Formula, Space group, Case, measured, Theory, Remark, Magnetization M [μB per atom]
orthorhombic FeNi3B4, Pmm2, -, -, r²SCAN, -, 0.2
Rb3MnH6, Fm-3m, -, -, GGA-PBEsol, -, 0.2
orthorhombic CaMg2NiSe4, Fmmm, -, -, r²SCAN, -, 0.0
tetragonal PuIn3, P4/mmm, -, -, r²SCAN, not the ground state, 0.0
α-bismuth ferrite, -, shear strain of +5.4% between the [1-100] and [11-20] directions, "BiFeO3 (perovskite): saturation moment per atom 0.01 μB (in a saturating field, 5 K, weak ferromagnetism of canted antiferromagnet, epitaxial film, SQUID magnetometry)", LMBJ, -, 0.0
tetragonal FeCo8, I4/mmm, "uniaxial strain ∥ [100]: +1.6%, transverse dimensions constant", -, r²SCAN, -, 1.9
cubic Mn7Ge, Fm-3m, -, -, r²SCAN, -, 3.3
orthorhombic Mn4Pt2LiCu, C222, -, -, HSE, -, 0.0
PuRhIn, P-62m, -, -, BLYP+SOC, not the ground state, 1.6
tetragonal MnCu4S5, I-4, (001) in-plane biaxial strain of -1%, -, BEEF-vdW, doubtful: the smearing may have much effect on the result, 0.1
monoclinic MnIrO4, P2/m, (100) in-plane biaxial strain of +1%, -, HSE, doubtful, 0.3
orthorhombic Fe3CoPtNi7, Pmm2, -, -, r²SCAN, -, 1.4
triclinic FeMn3Ni3, P1, cell parameters taken from FeMn3Pd3, -, r²SCAN, -, 0.0
trigonal V2SnO6, P-31m, (0001)-layered antiferromagnetic order, -, GGA-PBEsol, -, 0.0
FeMn2Ni, P2/m, on the lattice of FePd2Ni, -, r2SCAN+SOC, -, 2.8
tetragonal Co2Ag3Al3, P4/mmm, under 5 GPa pressure, -, HSEsol, -, 0.3
CrIr3, Pm-3m, -, -, WC, -, 0.3
hexagonal MnWP2, P63/mmc, -, -, HSE, -, 0.7
L10 FePd, P4/mmm, spins parallel, "Fe0.5Pd0.5 (alloy, Fm-3m): saturation moment per atom 1.604 μB", r²SCAN, -, 1.7
orthorhombic BaCu3O4, Cmmm, "uniaxial strain ∥ [001]: +2.25%, transverse dimensions constant", -, HSE, doubtful, 0.1
trigonal Ti2ReSe2Te4, P3m1, -, -, HSE12s, -, 0.1
tetragonal Ti2CoCu, P4/mmm, -, -, r²SCAN, doubtful, 0.0
monoclinic Mo2Fe3Ni4, C2/m, -, -, r²SCAN, doubtful, 0.8
BaMnWO6, P312, -, -, HSE, -, 0.3
FePt, Pm-3m, -, "FePt (L1_0, P4/mmm): saturation moment per atom 1.7 μB (approximate value, magnetometry)", SCAN+rVV10, not the ground state, 1.8
monoclinic C4H12Br4CuN2, C2/c, under 12 GPa pressure, -, MS0, -, 0.0
monoclinic Na2UO3, C2/m, -, -, GGA-PBEsol, -, 0.3
tetragonal NaMnBi, P4/nmm, -, -, LDA, -, 0.0
LuFeNSe, P4/mmm, -, -, rSCAN, not the ground state, 0.9
tetragonal PrNiO2, P4/mmm, -, -, GGA-PBEsol, -, 0.5
PrVO3, Pm-3m, -, -, PBEsol+U+SOC, -, 0.1
cubic GdNi4In, F-43m, -, "saturation moment per atom 1.15 μB (powder, 2 K, SQUID magnetometry)", PBEsol+SOC, -, 1.2